{"compound": "monoclinic ClGdO₄S", "space_group": "P2₁/c", "method": "DFT (r2SCAN)", "u_rms(Gd) along a at 298 K [Å]": 0.085, "RMS atomic displacement (Gd, b axis, 298 K) [Å]": 0.081, "square root of the c-axis mean-square displacement (MSD) of Gd at 298 K [Å]": 0.079, "u_rms(S) along a at 298 K [Å]": 0.076, "RMS atomic displacement (S, b axis, 298 K) [Å]": 0.073, "square root of the c-axis mean-square displacement (MSD) of S at 298 K [Å]": 0.077}
{"compound": "double perovskite calcium magnesium tungstate", "system": "conduction electrons", "method": "HSE06 + spin-orbit coupling", "maximum S²σ/τ at room temperature [×10¹⁰ W/(m K² s)]": 11, "maximum S²σ/τ at 600 K [×10¹⁰ W/(m K² s)]": 21, "maximum S²σ/τ at 900 K [×10¹⁰ W/(m K² s)]": 24}
{"compound": "tetragonal BaIn₂Te₄", "space_group": "P4/nbm", "method": "r2SCAN and r2SCAN+rVV10", "static εr": 11}
{"compound": "rhombohedral Sr₂NCl (strontium nitride chloride)", "space_group": "R3̄m", "system": "conduction electrons", "method": "r2SCAN + spin-orbit coupling", "Seebeck coefficient at 600 K and a carrier concentration of 1e+18 cm⁻³ [uV/K]": -617, "Seebeck coefficient at 600 K and a carrier concentration of 1e+19 cm⁻³ [uV/K]": -419, "Seebeck coefficient at 600 K and a carrier concentration of 1e+20 cm⁻³ [uV/K]": -227, "Seebeck coefficient at 600 K and a carrier concentration of 1e+21 cm⁻³ [uV/K]": -79}
{"compound": "tetragonal AgF₄La", "space_group": "P4/mmm", "system": "conduction electrons", "method": "r2SCAN + spin-orbit coupling", "Seebeck coefficient at 900 K and a carrier concentration of 1e+18 cm⁻³ [uV/K]": -565, "Seebeck coefficient at 900 K and a carrier concentration of 1e+19 cm⁻³ [uV/K]": -368, "Seebeck coefficient at 900 K and a carrier concentration of 1e+20 cm⁻³ [uV/K]": -181}
{"compound": "monoclinic InSbO₄ (indium antimonate)", "space_group": "P2₁/c", "method": "DFT (r2SCAN)", "vibrational contribution to the free energy at 50 K [meV/atom]": 70, "vibrational contribution to the free energy at 100 K [meV/atom]": 69, "vibrational contribution to the free energy at 200 K [meV/atom]": 61, "vibrational contribution to the free energy at 298 K [meV/atom]": 45, "vibrational contribution to the free energy at 600 K [meV/atom]": -37, "vibrational contribution to the free energy at 1000 K [meV/atom]": -201}
{"compound": "Y6MoO12", "space_group": "R-3", "method": "DFT (r2SCAN)", "temperature derivative of thermal pressure in the a direction at room temperature [MPa/K]": 4.1, "∂Pb/∂T at constant strain at room temperature [MPa/K]": 4.1, "thermal pressure slope ∂Pth/∂T along c at room temperature [MPa/K]": 3.7}
{"compound": "Pb6S5", "space_group": "C2/m", "system": "electrons", "method": "r2SCAN + spin-orbit coupling", "remark": "The undoped crystal's own electrons and holes change the coefficient by 10 μV/K or more up to 10²¹ per cm³ at 300 K, up to 10²¹ at 600 K and up to 10²¹ at 900 K, and the second set's often at heavier doping and lower temperature too. Those values hang on the overlap, and on giving electrons and holes the same relaxation time. r2SCAN can close a real gap. HSE06 gives these bands no gap", "Seebeck coefficient at 900 K and a carrier concentration of 1e+18 cm⁻³ [uV/K]": -9, "Seebeck coefficient at 900 K and a carrier concentration of 1e+19 cm⁻³ [uV/K]": -10, "Seebeck coefficient at 900 K and a carrier concentration of 1e+20 cm⁻³ [uV/K]": -18, "Seebeck coefficient at 900 K and a carrier concentration of 1e+21 cm⁻³ [uV/K]": -53}
{"compound": "monoclinic Cu₂O (cuprous oxide)", "space_group": "P2₁/m", "system": "p-type conduction", "method": "r2SCAN + spin-orbit coupling", "remark": "The undoped crystal's own electrons and holes change the coefficient by 10 μV/K or more up to 10²⁰ per cm³ at 300 K, up to 10²⁰ at 600 K and up to 10²¹ at 900 K, and the second set's often at heavier doping and lower temperature too. Those values, of which some even have their sign reversed, hang on the overlap, and on giving electrons and holes the same relaxation time. r2SCAN can close a real gap. HSE06 gives these bands a gap of 0.35 eV", "Seebeck coefficient at 600 K and a carrier concentration of 1e+18 cm⁻³ [uV/K]": -7, "Seebeck coefficient at 600 K and a carrier concentration of 1e+19 cm⁻³ [uV/K]": -4, "Seebeck coefficient at 600 K and a carrier concentration of 1e+20 cm⁻³ [uV/K]": 19, "Seebeck coefficient at 600 K and a carrier concentration of 1e+21 cm⁻³ [uV/K]": 78}
{"compound": "LaSb5O12", "space_group": "R-3m", "system": "at 300 K", "method": "DFT (r2SCAN)", "upper cut-off frequency enclosing 50% of the integrated spectral thermal conductivity κ(ω) for 100 nm grains [1/cm]": 64, "upper cut-off frequency enclosing 90% of the integrated spectral thermal conductivity κ(ω) for 100 nm grains [1/cm]": 301}
{"compound": "RuNbO4", "space_group": "I41md", "method": "DFT (r2SCAN)", "per-axis rms displacement of Ru atoms from equilibrium at 0 K [Å]": 0.029, "per-axis rms displacement of Nb atoms from equilibrium at 0 K [Å]": 0.034, "per-axis rms displacement of O atoms from equilibrium at 0 K [Å]": 0.053}
{"compound": "monoclinic AlPO₄ (aluminum phosphate)", "space_group": "C2", "method": "DFT (r2SCAN)", "optical dielectric constant": 2.02, "ε0 − ε∞": 1.53, "optical index n": 1.42, "Δn": 0.009, "sub-bandgap reflectance": 0.030, "electronic dipole polarizability [Å³ per formula unit]": 5.89, "lab value": "AlPO4 (P3221): electronic permittivity 2.35 (along c, optical value quoted from Weber's handbook); AlPO4 (berlinite, P3121): refractive index 1.524 (mean of ordinary and extraordinary indices, wavelength not clearly stated)"}